{"formula": "Ca2CoLa4Ni3", "sg": "Cm", "case": "+1% equibiaxial strain in (001)", "xc": "HSE", "calculated band gap [eV]": 0.00}
{"formula": "MoS4Zr", "sg": "R3m", "xc": "PBEsol+DMFT", "calculated band gap [eV]": 0.00}
{"formula": "C4HfMo2Ta", "sg": "Cmmm", "xc": "PBEsol+DMFT", "calculated band gap [eV]": 0.00}
{"formula": "BaO8Si2Sr2Zn", "sg": "P-3m1", "xc": "CAM-B3LYP", "calculated band gap [eV]": 9.53}
{"formula": "BaGe2PtSn", "sg": "I4mm", "xc": "r²SCAN", "calculated band gap [eV]": 0.00}
{"formula": "SrCaMg4P2As2", "sg": "Cm", "xc": "SCAN", "calculated band gap [eV]": 1.77}
{"formula": "Cl6HfLi2", "sg": "R-3", "case": "-1% [11-20] uniaxial strain", "xc": "r2SCAN+rVV10", "calculated band gap [eV]": 4.51}
{"formula": "MgSe4SiTl2", "sg": "I-42m", "xc": "r²SCAN", "calculated band gap [eV]": 1.00}
{"formula": "AgGaSn", "sg": "Fmmm", "xc": "GGA-PBEsol", "calculated band gap [eV]": 0.00}
{"formula": "AuBaO2", "sg": "C2/m", "case": "in the CaAuO2 lattice", "xc": "LDA", "calculated band gap [eV]": 0.65}
{"formula": "Ag5Se", "sg": "P-62m", "xc": "HISS", "calculated band gap [eV]": 0.00}
{"formula": "GaHfVZn", "sg": "F222", "xc": "HISS", "calculated band gap [eV]": 0.00}
{"formula": "BaCO3", "sg": "R3m", "xc": "HSE", "calculated band gap [eV]": 6.32}
{"formula": "SiSe2", "sg": "Ibam", "xc": "HSE", "calculated band gap [eV]": 2.37, "measured": "SiSe2 (phase not stated): band gap = 2.4 eV"}
{"formula": "zinc-blende BeSe", "xc": "M11", "calculated band gap [eV]": 7.66, "measured": "band gap = 4.3 eV (adamantine, 300 K)"}
{"formula": "AuAgSn", "sg": "P4/nmm", "xc": "MS0", "calculated band gap [eV]": 0.00}
{"formula": "CoPdZn2N", "sg": "P4/mmm", "xc": "WC", "calculated band gap [eV]": 0.00}
{"formula": "PbSr3Te4", "sg": "Pmmm", "xc": "rev-vdW-DF2", "calculated band gap [eV]": 1.65}
{"formula": "As4SiSnZn2", "sg": "I-42m", "xc": "r²SCAN", "calculated band gap [eV]": 0.38}
{"formula": "NbRuAs", "sg": "F-43m", "xc": "revPBE0", "calculated band gap [eV]": 1.67}
{"formula": "Au2YZn3", "sg": "P6/mmm", "xc": "LDA", "calculated band gap [eV]": 0.00}
{"formula": "orthorhombic GaLaO3", "sg": "Pnma", "xc": "AM05", "calculated band gap [eV]": 3.61, "measured": "band gap = 4.4 eV"}
{"formula": "PSi", "sg": "R3m", "case": "+1% [1-100] uniaxial strain", "xc": "HSE06+D3(BJ)", "calculated band gap [eV]": 0.71, "measured": "unstrained PSi (Cmc21): band gap = 1.71 eV"}
{"formula": "Ca2CuO4Zn", "sg": "P4/mmm", "xc": "vdW-DF-cx", "calculated band gap [eV]": 0.00}